Calculated properties

Q: What does PBE+D3 give for CuGeLa3Se7 [P63]?
A: The E_f is -1.4 eV atom⁻¹.

Q: What does optB86b-vdW give for CaZn2 [Imma]?
A: The G (polycrystalline average) is 24.8 GPa, the tensile modulus (isotropic) is 63.7 GPa, the ν (polycrystalline) is 0.282, the elastic stiffness c11 is 108 GPa, the elastic stiffness c12 is 16.8 GPa and the elastic stiffness c13 is 37.6 GPa.

Q: What does vdW-DF2 give for nickel titanium austenite?
A: The unit-cell parameter a is 3.066 Å.
In the lab, it shows a = 3.015 Å.

Q: What does r²SCAN+rVV10 give for tungsten violet oxide (W18O49) [P2/m]?
A: The atomization energy per atom is 6.66 eV atom⁻¹.

Task: estimate the BLYP result for antifluorite Mg2Ge [Fm-3m].
Answer: elastic stiffness c33 102 GPa, elastic stiffness c44 39.2 GPa and elastic stiffness c66 39.2 GPa
Experiment gives it a C44 of 46.5 GPa.

Q: What does r²SCAN+rVV10 give for ferroelectric tin hypothiodiphosphate?
A: The computed bandgap is 2.1 eV.

Q: What does HSE give for TmZn [Pm-3m]?
A: The K0 is 67 GPa.
When TmZn (Pm-3m) is measured, the bulk modulus is 70.7 GPa (300 K).

Task: estimate the HSEsol result for α-lithium nitride.
Answer: volume 11 Å³/atom
In the lab, it shows a volume of 11.36 Å³/atom (diffraction).

Q: What does revPBE give for columbite-type nickel niobate?
A: The computed minimum direct band gap is 1.34 eV.
In experiments on NiNb2O6 (Pbcn), the band gap is 2.2 eV (columbite-type orthorhombic).

Task: estimate the HSE result for PbCl2-type ThS2 [Pnma].
Answer: E_f -2.2 eV atom⁻¹
Experiment gives ThS2 (Pnma) a formation enthalpy of -626.3 kJ/mol, or -2.164 eV/atom (298 K).

Task: estimate the TASK result for B1 lead(II) selenide (lattice parameters and atomic positions from r2SCAN+rVV10).
Answer: computed minimum direct band gap 1.33 eV
As measured, it has a smallest direct gap of 0.29 eV (rocksalt, 300 K).

Q: What does optB86b-vdW give for aluminum arsenide (AlAs)?
A: The G (polycrystalline average) is 40.8 GPa, the tensile modulus (isotropic) is 102 GPa, the ν (polycrystalline) is 0.257, the elastic stiffness c11 is 107 GPa, the elastic stiffness c12 is 51.9 GPa and the elastic stiffness c13 is 51.9 GPa.
In the lab, it shows a shear modulus of 42.4 GPa, a Young's modulus of 116 GPa, a Poisson's ratio of 0.27, a C11 of 119 GPa (zincblende, 298 K) and a C12 of 57.5 GPa (zincblende).

Q: What does G₀W₀@HSE06 give for Tl4CdI6 [P4/mnc] (on the r2SCAN+rVV10 structure)?
A: The computed minimum direct band gap is 3.36 eV.
In the lab, it shows a band gap of 2.8 eV.

Q: What does PET-OMATPES (a learned potential that was trained on r²SCAN), at its own relaxed structure and not DFT's give for orthorhombic tin(II) sulfide [Pnma]?
A: The E_f is -0.5 eV atom⁻¹.
In the lab, SnS (Pnma) shows a formation enthalpy of -105 kJ/mol, or -0.544 eV/atom.

Task: estimate the B3LYP result for germanium (Ge).
Answer: volume 24 Å³/atom
Measurements on Ge (Fd-3m) find a volume of 22.64 Å³/atom (298 K, diffraction).

Q: What does rVV10 give for B33 HfPt?
A: The E_f is -1.1 eV atom⁻¹.
As measured, it has a formation enthalpy of -226 kJ/mol (experimental value quoted from Gachon et al.).

Q: What does r²SCAN0 give for indium(III) phosphide (InP)?
A: The ΘD is 318 K.
Experimentally, it has a Debye temperature of 321 K (zincblende, 300 K).

Task: estimate the HSE result for Ruddlesden–Popper O7Sr3Ti2 [I4/mmm] (structure relaxed at the r²SCAN level).
Answer: computed bandgap 3.4 eV
As measured, it has a band gap of 3.44 eV (powder, 295 K, diffuse reflectance).

Task: estimate the G₀W₀@PBE result for CaSiN2 [Pbca] (on the r2SCAN structure).
Answer: computed minimum direct band gap 5.13 eV
Experiment gives it an optical gap of 4.16 eV (orthorhombic, approximate value, diffuse reflection spectrum).

Task: estimate the DFT-LDA result for Cr [Im-3m].
Answer: m_spin(Cr) 0.00 μ_B
Measurements on it find an ordered moment of 0.6 μB (for Cr, bulk).

Q: What does r²SCAN give for rock salt potassium fluoride?
A: The static dielectric constant κ is 5.
Experimentally, it has a static permittivity of 5.46 (tabulated).

Q: What does BLYP give for AuLa [Pnma]?
A: The volume is 30 Å³/atom.

Task: estimate the PBE+U result for Mo3O8Zn2 [P63mc].
Answer: unit-cell parameter a 5.830 Å and lattice parameter c 10.034 Å
In the lab, Mo3O8Zn2 (P63mc) shows a = 5.782, c = 9.934 Å (293 K, diffraction).

Q: What does rev-vdW-DF2 give for SrBi2Nb2O9 [Cmc21]?
A: The computed minimum direct band gap is 2.41 eV.
In the lab, it shows a band gap of 3.43 eV (powder, UV-visible absorption edge).